Calculated properties

With optB86b-vdW, we obtain for wurtzite-stannite CdLi2GeS4 a formation energy of -0.9 eV/atom.
With optB88-vdW, we obtain for europium iridium silicide (EuIr2Si2) (space group I4/mmm, no. 139) a formation energy of -1.0 eV/atom.
Calculations on monoclinic Ga2S3 (space group Cc, no. 9) with RPBE (remark: without LO-TO splitting) yield a highest zone-center phonon of 377 cm-1. In experiments on it, the highest zone-centre phonon is 407 cm⁻¹ (powder, Raman scattering).
With CAM-B3LYP, we obtain for zinc-blende AlP (space group F-43m) (on the r2SCAN structure) a calculated least direct gap of 6.94 eV. Measurements on it find a smallest direct gap of 3.62 eV (experimental value from Madelung's handbook).
With rVV10, we obtain for zero-dimensional perovskite PbCs4Br6 a volume of 42 Å³/atom. When it is measured, the volume is 42.74 Å³/atom (293 K, diffraction).
Calculations on the Gd-Ag compound GdAg2 (space group I4/mmm, no. 139) with GGA-PBE yield a spin moment of Gd of 6.99 μB.
Calculations on herzenbergite (SnS) with BLYP yield a volume of 33 Å³/atom. When it is measured, the volume is 24.19 Å³/atom (diffraction).
Calculations on BiTeI (space group P3m1) with r2SCANh yield a lattice constant a of 4.386 Å and a lattice constant c of 7.244 Å. Experiment gives BiTeI (P3m1) a = 4.339, c = 6.854 Å (hexagonal layered polar ambient-pressure phase, x-ray diffraction).
With BLYP, we obtain for C15 Fe2Y a volume of 17 Å³/atom.
With optB86b-vdW, we obtain for P2Se5 (space group P2_1/c, no. 14) a lattice constant a of 6.931 Å, a lattice constant b of 20.139 Å, a lattice constant c of 5.635 Å and a cell angle β of 113.33 degrees.
Calculations on gallium arsenide (GaAs) with PET-OMat, Reuss's bound at 300 K, on a structure that the potential relaxed and DFT didn't yield a bulk modulus of 58 GPa. Measurements on it find a bulk modulus of 75 GPa (cubic).
Calculations on MnP-type NiSi (space group Pnma, no. 62) with r²SCAN yield a lattice constant a of 5.132 Å, a lattice constant b of 3.330 Å and a lattice constant c of 5.576 Å. Measurements on NiSi (Pnma) find a = 5.178, b = 3.331 Å (orthorhombic Pnma, Pnma setting, powder XRD, on the paper's own axes).
With rev-vdW-DF2, we obtain for NaSmP2S6 (space group P21/c) a formation energy of -1.0 eV/atom.
Calculations on chalcopyrite ZnSiP2 (space group I-42d, no. 122) with r2SCAN, at 300 K with vibrations yield a volume of 19 Å³/atom.
Calculations on olivine-type Cd2GeO4 with BEEF-vdW yield a volume of 15 Å³/atom. Experimentally, it has a volume of 13.54 Å³/atom (diffraction).
With rev-vdW-DF2, we obtain for eta-Ni3Ti a formation energy of -0.5 eV/atom. In the lab, it shows a formation enthalpy of -140.3 kJ/mol.